DFT results

- InAsSe (Pbam), temperature: 300: r2SCAN+rVV10 r2SCAN Boltzmann-transport lattice thermal conductivity κ<sub>l</sub> along the best-conducting direction at 300 K 10.75 W m⁻¹ K⁻¹, direction-averaged phonon thermal conductivity of the isotopically pure crystal at 300 K from the Boltzmann transport equation with r2SCAN 4.40 W m⁻¹ K⁻¹, proportion of heat-carrying phonon scattering due to four-phonon interactions in an r2SCAN BTE calculation at 300 K 10.5 %, phonon MFP at 50% of cumulative κ<sub>L</sub> at 300 K from the Boltzmann transport equation with r2SCAN 38.4 nm, r2SCAN phonon thermal conductivity in the a direction at 300 K from Boltzmann transport theory 0.82 W m⁻¹ K⁻¹, κ<sub>L</sub> along b at 300 K (r2SCAN, phonon BTE) 1.44 W m⁻¹ K⁻¹
- ScNi4In (F-43m), (110) surface, no spin: r²SCAN surface formation energy 1.92 J m-2
- Zr3Ni4Si4 (Immm): Meep, on r2SCAN dense-line contrast of the mask 94.3 %, best focus (BF) difference between two pitches on the photomask 6.6 nm
- CrFeMgO<sub>4</sub> (Imma): Boltzmann equation in r2SCAN+U coherence fraction κ<sub>C</sub>/κ<sub>L</sub> at 300 K (r2SCAN+U, BTE) 1.33 %, mean relative phonon linewidth at 300 K (BTE, r2SCAN+U) 0.90 %
- RhHf (Pm-3m): r²SCAN formation energy per atom -0.89 eV per atom; vs measured: formation enthalpy -191.6 kJ/mol (experimental value quoted from Topor and Kleppa)
- BaAg2GeS4 (I-42m): HSE06 static ε<sub>r</sub> 10.7
- Zn<sub>3</sub>MgTe<sub>4</sub> (I-42m): Boltzmann equation in r2SCAN+rVV10 coherence fraction κ<sub>C</sub>/(κ<sub>P</sub> + κ<sub>C</sub>) at 300 K from r2SCAN BTE calculations 0.71 %, r2SCAN+rVV10 anisotropy ratio (max/min) of the lattice thermal conductivity at 300 K 1.03, minimum over directions of the lattice thermal conductivity (LTC) at 300 K using r²SCAN with a dispersion correction 12.75 W m⁻¹ K⁻¹, average frequency-normalised phonon broadening at 300 K from r2SCAN including dispersion interactions 1.0 %, isotropic average of the lattice thermal conductivity tensor at 300 K (Boltzmann transport, r2SCAN meta-GGA) 13.02 W m⁻¹ K⁻¹
- Na3FeO3 (P21/c): r²SCAN (remark: without scattering by spins) r2SCAN phonon thermal conductivity in the a direction at 300 K from Boltzmann transport theory 3.30 W m⁻¹ K⁻¹, κ<sub>L</sub> along b at 300 K (r2SCAN, phonon BTE) 2.32 W m⁻¹ K⁻¹, c-axis κ<sub>lat</sub> at 300 K from first-principles Boltzmann transport (r²SCAN) 3.62 W m⁻¹ K⁻¹, direction-averaged phonon thermal conductivity of the isotopically pure crystal at 300 K from the Boltzmann transport equation with r2SCAN 2.94 W m⁻¹ K⁻¹, r2SCAN Boltzmann-transport lattice thermal conductivity κ<sub>l</sub> along the best-conducting direction at 300 K 3.69 W m⁻¹ K⁻¹
- Ga<sub>3</sub>Rh<sub>2</sub>Sr (Cmcm): r²SCAN r2SCAN London penetration depth λ<sub>L</sub> in the clean limit, including any SOC correction 63 nm, ξ<sub>0</sub> (clean limit, r2SCAN + any SOC correction) 4449 nm, λ⟨ω²⟩ (r2SCAN, with any SOC correction) 92 meV², r2SCAN logarithmically averaged phonon energy ħω_log, with the spin-orbit coupling correction if any 13.1 meV
- BiIn<sub>2</sub>Sb (I-42d): r2SCAN+rVV10 spectral bandwidth of optical hyperbolicity 0.00 eV, C* 4, perceptual lightness L* 68, a* (CIE 1976 L*a*b*) 4, CIE b* 2, flat-surface solar absorptance 57 %
- stannite-type ZnCu<sub>2</sub>SiTe<sub>4</sub>: Boltzmann equation in r2SCAN coherence fraction κ<sub>C</sub>/(κ<sub>P</sub> + κ<sub>C</sub>) at 300 K from r2SCAN BTE calculations 1.37 %, ratio of largest to smallest principal lattice thermal conductivity at 300 K from the phonon Boltzmann equation at the r²SCAN level 1.26, lowest principal lattice thermal conductivity at 300 K from the phonon Boltzmann equation with r2SCAN force constants 7.31 W m⁻¹ K⁻¹, average phonon linewidth-to-frequency ratio at 300 K from the Boltzmann transport equation with r2SCAN 1.03 %, isotropic average of the lattice thermal conductivity tensor at 300 K (Boltzmann transport, r2SCAN meta-GGA) 8.58 W m⁻¹ K⁻¹, r²SCAN κ<sub>l</sub>,avg at T = 300 K and grain size d = 20 nm 1.99 W m⁻¹ K⁻¹
- ScV2Al4 (I4/mmm), (101) surface: r²SCAN surface formation energy 1.87 J m-2
- PtBiTe (Pmn2<sub>1</sub>): r2SCAN+rVV10 volume per atom 26.1 Å³/atom
- HfCuCsSe<sub>3</sub> (Cmcm): HSE06 highest principal lattice thermal conductivity at 300 K from the Peierls–Boltzmann equation with the HSE06 hybrid functional 2.03 W m⁻¹ K⁻¹
- ZrMnO<sub>3</sub> (R3c), gap: own, wavelength: 370, thickness: 500: r2SCAN with independent particles and r2SCAN's gap, at long wavelengths static refractive index in the independent-particle approximation 2.22, zero-frequency birefringence at the independent-particle level 0.060
- MgCd2Te3 (Cc): HSEsol ion-clamped dielectric constant 6.31, lowest zone-center optical phonon frequency 32 cm⁻¹, maximum phonon frequency ω<sub>max</sub> at Γ (with NAC) 266 cm⁻¹